DFT results

r2SCAN, Reuss's bound at 300 K gives TiNb₂C₃ (C2/m) a Reuss bulk modulus at 300 K by r2SCAN of 285.3 GPa.

r2SCAN, Reuss's bound at 300 K gives Gd₂CI (P6₃/mmc) a Reuss bulk modulus at 300 K by r2SCAN of 62.4 GPa.

r2SCAN, Reuss's bound at 300 K predicts that Magnéli phase V5O9 (P-1) has a Reuss bulk modulus at 300 K by r2SCAN of 206.1 GPa.

r2SCAN, Reuss's bound at 300 K predicts that Sc₃AlSi₂ (Immm) has a Reuss bulk modulus at 300 K by r2SCAN of 92.6 GPa.

r2SCAN, Reuss's bound at 300 K gives γ-dicalcium silicate a Reuss bulk modulus at 300 K by r2SCAN of 93.0 GPa. Experiment gives Ca2SiO4 (P21/c) a bulk modulus of 103 GPa (powder).

r2SCAN+rVV10, Reuss's bound at 300 K gives chalcopyrite copper gallium sulfide a Reuss bulk modulus at 300 K by r2SCAN of 85.7 GPa. In experiments on it, the bulk modulus is 97 GPa.

r2SCAN, Reuss's bound at 300 K predicts that GdAgSn (P6₃mc) has a Reuss bulk modulus at 300 K by r2SCAN of 70.4 GPa.

r2SCAN, Reuss's bound at 300 K predicts that CeNi (Cmcm) has a Reuss bulk modulus at 300 K by r2SCAN of 55.9 GPa. In experiments on CeNi (Cmcm), the bulk modulus is 22 GPa (powder, 298 K, X-ray diffraction in a diamond anvil cell).

r2SCAN, Reuss's bound at 300 K predicts that L12 LaPd3 (Pm-3m) has a Reuss bulk modulus at 300 K by r2SCAN of 111.6 GPa.

r2SCAN, Reuss's bound at 300 K gives LaIrP (I4₁md) a Reuss bulk modulus at 300 K by r2SCAN of 131.7 GPa.

r2SCAN, Reuss's bound at 300 K predicts that CaThNb₂O₈ (C2) has a Reuss bulk modulus at 300 K by r2SCAN of 108.8 GPa.

r2SCAN, Reuss's bound at 300 K gives Ca₃ZnAl₄O₁₀ (Pca2₁) a Reuss bulk modulus at 300 K by r2SCAN of 100.9 GPa.

r2SCAN, Reuss's bound at 300 K predicts that LaGaOSe₂ (Pca2₁) has a Reuss bulk modulus at 300 K by r2SCAN of 53.4 GPa.

r2SCAN, Reuss's bound at 300 K gives Co₁₃Ni₁₆ (I4̄3m) a Reuss bulk modulus at 300 K by r2SCAN of 204.2 GPa.

r2SCAN, Reuss's bound at 300 K predicts that CrB-type PrNi has a Reuss bulk modulus at 300 K by r2SCAN of 53.0 GPa.

r2SCAN, Reuss's bound at 300 K predicts that manganese distannide (I4/mcm) has a Reuss bulk modulus at 300 K by r2SCAN of 50.2 GPa.